## CaNi2P2O8 (No. 148)
SCAN+rVV10 results
highest spin moment of any atom: 1.700 Bohr magnetons

## NiGeO3(11-20) (No. 148), 4.9 Å film
HSE03 results
highest spin moment of any atom: 1.720 Bohr magnetons

## BaH4O2I2 (No. 15), sulfur-for-iodine substitution, 1 in 8
DD-r²SCANH results
remark: doubtful: the result may have an error that comes from the set-up or the analysis
highest spin moment of any atom: 0.587 Bohr magnetons

## Rb2RhCo2S4 (Fmmm)
r²SCAN+rVV10 results
highest spin moment of any atom: 1.179 Bohr magnetons

## hexagonal zinc telluride (No. 186), scandium-for-zinc substitution, 1 in 18
DSH results
remark: doubtful: the k-mesh, or the interpolation on it, may be too coarse
highest spin moment of any atom: 0.033 Bohr magnetons

## NbVI6 (P-31m), neutral Cu interstitial, 24-atom cell
r²SCAN+D3(BJ) results
highest spin moment of any atom: 2.573 Bohr magnetons

## CaCr2HfO6 (No. 146)
MVS results
highest spin moment of any atom: 2.813 Bohr magnetons

## elpasolite Rb2NaCuF6
PBEsol+U results
highest spin moment of any atom: 1.154 Bohr magnetons

## manganese(II) fluorosulfate (No. 147)
r²SCAN+rVV10 results
highest spin moment of any atom: 4.437 Bohr magnetons

## fergusonite lanthanum niobate, rhenium-for-niobium substitution, 1 in 4
r2SCAN meta-GGA results
remark: doubtful: the result may have an error that comes from the set-up or the analysis
highest spin moment of any atom: 0.964 Bohr magnetons

## Mg2MnSe3 (No. 44)
PBEsol+SOC results
remark: not the ground state
highest spin moment of any atom: 4.298 Bohr magnetons
maximum absolute site-resolved orbital moment m_orb: 0.012 Bohr magnetons

## SrCuMnSe3 (Cmcm), (110) surface, 3.7 Å film
HSE06 hybrid DFT results
highest spin moment of any atom: 4.250 Bohr magnetons

## cubic yttria (No. 206), tungsten-for-yttrium substitution (site 2 of 2), 1 in 16
TM results
remark: doubtful: differences from other cells or methods may come from unequal k-meshes, smearings or other settings
highest spin moment of any atom: 1.993 Bohr magnetons

## FrTl2F7 (No. 65), neutral interstitial hydrogen, 30-atom cell
DFT-LDA results
remark: doubtful: differences from other cells or methods may come from unequal k-meshes, smearings or other settings
highest spin moment of any atom: 0.326 Bohr magnetons

## AcCuTeO6 (P312), (11-20) surface, 7.8 Å film
DFT (PBEsol) results
highest spin moment of any atom: 0.229 Bohr magnetons

## titanium orthosilicate (No. 216), neutral interstitial hydrogen, 24-atom cell
r2SCAN meta-GGA results
remark: doubtful
highest spin moment of any atom: 0.922 Bohr magnetons

## orthorhombic perovskite CaCrO3(001), 5.2 Å film
r2SCAN meta-GGA results
remark: not the ground state
highest spin moment of any atom: 1.630 Bohr magnetons

## Mn2GeI6 (No. 162), 2D sheet, 1 layer
r²SCAN+rVV10 results
remark: not the ground state
highest spin moment of any atom: 4.633 Bohr magnetons

## zincblende beryllium polonide, neutral interstitial hydrogen, 32-atom cell
rMS-RPBEl results
remark: doubtful: differences from other cells or methods may come from unequal k-meshes, smearings or other settings
highest spin moment of any atom: 0.266 Bohr magnetons

## Ba2UMnO6 (Fm-3m)
PBEsol+SOC results
remark: doubtful: the moment doesn't fit the electron count, so bands are partly filled on this k-mesh
highest spin moment of any atom: 4.069 Bohr magnetons
maximum absolute site-resolved orbital moment m_orb: 0.329 Bohr magnetons

## Ag2Cr2SiS6 (C2/m), (010) surface, 10.2 Å film
DFT (PBEsol) results
remark: not the ground state
highest spin moment of any atom: 2.688 Bohr magnetons

## B20 cobalt monosilicide (No. 198), gold-for-silicon substitution, 1 in 16
PBEsol+SOC results
highest spin moment of any atom: 0.106 Bohr magnetons
maximum absolute site-resolved orbital moment m_orb: 0.003 Bohr magnetons

## gadolinium hafnate (No. 227)
r2SCAN meta-GGA results
highest spin moment of any atom: 6.920 Bohr magnetons

## mercury chromite (No. 141)
DFT-LDA results
highest spin moment of any atom: 2.955 Bohr magnetons
measured: HgCr2O4 (Fd-3m): ordered moment = 1.74 μB (for Cr, assuming a single magnetic phase, at a low temperature, by neutron diffraction, on a polycrystal)